Computed values

Calculations on defect chalcopyrite ZnGa2Se4 (-1% isotropic strain within the (001) plane) with DFT-PBEsol yield a m_h* (harmonic average over directions) of 0.257 m0, an energy relative to the unstrained structure of 1.070 meV atom⁻¹ and an average of the two in-plane principal stresses (tension taken as positive) of -0.648 GPa.
Calculations on hexagonal Ti3Co3SiGe2 in P-62m, #189 with revPBE yield a volume of 14 A^3/atom.
Calculations on InSb-I with RPBE+D3 yield a bulk modulus K of 39 GPa. Experiment gives InSb (F-43m) a bulk modulus of 46.9 GPa (298 K, from single-crystal elastic constants).
With DFT-r2SCAN, we obtain for orthorhombic PbPt2O3 in Cmmm, #65 a volume of 15 A^3/atom.
Calculations on cubic FeCoZnSi in F-43m, #216 with DFT-PBE yield a lattice constant a of 5.786 Å, a ρ of 7.141 g cm⁻³, an average nearest-neighbour interatomic distance of 2.505 Å, a min. Co–1NN distance of 2.505 Å and a maximum first-shell bond length around cobalt of 2.505 Å.
Calculations on rutile (TiO2) with DFT (LDA) yield a volume of 10 A^3/atom. When it is measured, the volume is 10.41 Å³/atom (diffraction).
Calculations on YB6 in Pm-3m with MACE-MPA-0 (machine-learned potential) yield a modulus of rigidity (Hill average) of 50.34 GPa, a Young's modulus E in the Hill approximation of 137.3 GPa, an elastic stiffness c11 of 369.3 GPa, an elastic stiffness c12 of 67.36 GPa, an elastic stiffness c44 of 18.84 GPa and a VRH Poisson's ratio of 0.364. As measured, YB6 (Pm-3m) has a Young's modulus of 383 GPa.
Calculations on tetragonal CoRuAl2 in P4/mmm, #123 (+3% [001] uniaxial strain) with MACE-MPA-0 (machine-learned potential) (remark: without LO-TO splitting) yield a top zone-centre optical mode of 325 cm⁻¹.
With DFT-PBE, we obtain for orthorhombic FeCoB2 in Amm2, #38 a ρ of 7.146 g cm⁻³, an average nearest-neighbour interatomic distance of 1.969 Å, a lattice constant a of 3.005 Å, a cell parameter along the b axis of 2.882 Å, a unit-cell edge length c of 7.321 Å and an average nearest-neighbor distance at the 7-coordinate Co site of 2.126 Å.
With DFT-PBE, we obtain for Ba2Bi in I4/mmm (+2% biaxial strain in the (001) plane) a volume of 48 A^3/atom.
Calculations on tetragonal SrCaZr2O6 in I-42m, #121 with WC yield a calculated E_g of 3.7 eV.
With PET-OMAD-S (machine-learned potential), we obtain for hexagonal MoReS4 in P-6m2, #187 (remark: doubtful: it includes the strain energy of another functional's geometry) a formation energy from the elements of -0.7 eV atom⁻¹.